First-principles data

revPBE+D3 run on triclinic V4O7 (tetravanadium heptoxide) (space group P-1) finished: longitudinal wave velocity vl = 8.18 km s⁻¹, shear wave velocity = 4.23 km s⁻¹, Debye characteristic temperature = 653 K [experimental value: Debye temperature = 729 K]
BLYP run on ZnBr2 (space group I41/acd) (remark: it relaxed far from the starting structure) finished: V/N = 43.9 Å³ per atom [experimental value: volume = 29.42 Å³/atom (diffraction)]
r2SCAN0 run on kagome metal CsTi3Bi5 finished: V/N = 31.1 Å³ per atom
LDA run on RTA (rubidium titanyl arsenate) finished: V/N = 14.3 Å³ per atom [experimental value: volume = 14.78 Å³/atom (10 K, diffraction)]
PET-OMAD, Reuss's bound at 300 K, on a structure that the potential relaxed and DFT didn't run on sphalerite zinc telluride finished: compression modulus = 47 GPa [experimental value: bulk modulus = 52.8 GPa (zincblende, low-temperature limit)]
HSEsol run on MgIn2S4 (space group Imma) (remark: in the model cell's axes, which needn't be the real crystal's) finished: c11 = 135 GPa, c12 = 42.1 GPa, c13 = 68.9 GPa, c33 = 103 GPa, c44 = 42.4 GPa, c66 = 17.1 GPa
r2SCAN-L run on orthorhombic Th2Se5 (space group Pbcn) finished: ΔEf = -1.73 eV per atom
PBEsol run on monoclinic Pb2VO2(SeO3)2Cl (space group P2_1) finished: V/N = 15.6 Å³ per atom [experimental value: volume = 15.75 Å³/atom (293 K, diffraction)]
revPBE+D3 run on trigonal EuCd2P2 (space group P-3m1) finished: ΔEf = -0.62 eV per atom
HSE06 run on triclinic LiSrAl3N4 (strontium lithium nitridoaluminate) (space group P-1) finished: lattice parameter a = 5.828 Å, lattice constant b = 7.460 Å, unit cell dimension c = 9.901 Å, unit cell angle ∠(b, c) = 83.62 °, crystallographic angle β = 76.82 °, interaxial angle gamma = 79.59 °
optB88-vdW run on C40 vanadium disilicide (space group P6_422) finished: longitudinal wave velocity vl = 8.76 km s⁻¹, shear wave velocity = 5.53 km s⁻¹, Debye characteristic temperature = 772 K [experimental value: longitudinal speed of sound = 8.76 km/s (by ultrasonic measurement), transverse speed of sound = 5.54 km/s (by ultrasonic measurement), Debye temperature = 665 K (calorimetric, low-temperature specific heat)]
vdW-DF-cx run on monoclinic Na2Zn3(SeO3)4 (space group C2/c) finished: lattice parameter a = 12.168 Å, lattice constant b = 6.673 Å, unit cell dimension c = 14.684 Å, crystallographic angle β = 90.39 °
LAK run on cubic titanium tetrabromide finished: ΔEf = -1.35 eV per atom [experimental value: formation enthalpy = -155 kcal/mol (298 K)]
PBE0 run on Mn3O4 (space group I41/amd) finished: shear modulus (isotropic average) = 53.0 GPa, effective isotropic Young modulus Y = 141 GPa, orientation-averaged Poisson's ratio = 0.333, c11 = 286 GPa, c12 = 82.5 GPa, c13 = 102 GPa
r2SCAN+D4 run on orthorhombic TlHgCl3 (space group Pnma) finished: lattice parameter a = 9.106 Å, lattice constant b = 4.322 Å, unit cell dimension c = 14.246 Å [experimental value: a = 9.16, b = 4.355, c = 14.04 Å (powder X-ray diffraction, on the paper's own axes)]
r2SCAN+rVV10 run on orthorhombic CsTmCdTe3 (space group Cmcm) finished: lattice parameter a = 4.453 Å, lattice constant b = 16.736 Å, unit cell dimension c = 11.683 Å [experimental value: a = 4.457, b = 16.824, c = 11.696 Å (293 K, diffraction, on the paper's own axes)]